NiSnAs₂ (R3m), -1% uniaxial strain along [11-20] by PBE -> volume 23.4 Å³/atom
Ta₃CN₂ (Imm2), Imm2 order with 33% unlike pairs by PBE -> volume 11.0 Å³/atom
W₃ReS₈ (Pmm2), -1.2% uniaxial strain along [001] by PBE+D3(BJ) -> volume 17.2 Å³/atom
Pd₃Fe (I4/mmm) by PBE -> volume 14.7 Å³/atom
W₂MoO₉ (Cmmm), +0.75% biaxial strain in the (001) plane by PBE -> volume 15.6 Å³/atom
BiTaSe4 (Cm) by PBE -> volume 29.2 Å³/atom
SnGe5Si2 (P3m1), -0.5% uniaxial strain along [0001] by r2SCAN -> volume 23.4 Å³/atom
α-Si₃N₄, +1.5% biaxial strain in the (0001) plane by PET-OMAD-S (machine-learned potential) -> volume 10.8 Å³/atom [experimental value: unstrained Si3N4 (P31c): volume = 10.49 Å³/atom (diffraction)]
Ti3CoPd2Ge3 (Amm2) by PBE -> volume 15.2 Å³/atom
GeSb₂SeTe₃ (R3m), -0.75% uniaxial strain along [11-20] by optB88-vdW -> volume 31.4 Å³/atom
Li₄MgGeO₄ (C2/m) by PET-OMat-S (machine-learned potential) -> volume 9.7 Å³/atom
TiTaCo₆ (P4/mmm), +1% uniaxial strain along [100] by PET-OMat-S (machine-learned potential) -> volume 11.8 Å³/atom